Computed values

compound  symmetry  functional  bulk modulus B<sub>0</sub> [GPa]  experiment
hexagonal ReB<sub>2</sub>  P6<sub>3</sub>/mmc  r²SCAN  354  bulk modulus = 360 GPa (hexagonal ReB2, synchrotron powder XRD in diamond anvil cell)
PtRuTe<sub>4</sub>  P2<sub>1</sub>/c  r²SCAN+rVV10  111  -
HfMoCo<sub>2</sub>Si<sub>2</sub>  P2<sub>1</sub>/m  r²SCAN+rVV10  227  -
Bi<sub>2</sub>In<sub>13</sub>Se<sub>21</sub>  R-3  r²SCAN  16  -
Mn2As2O7  C2  r²SCAN  114  -
B11 TiAu  -  r²SCAN  156  -
TiWTc<sub>2</sub>  Fm-3m  r²SCAN  276  -
LuPaO<sub>4</sub>  C2/m  r²SCAN  213  -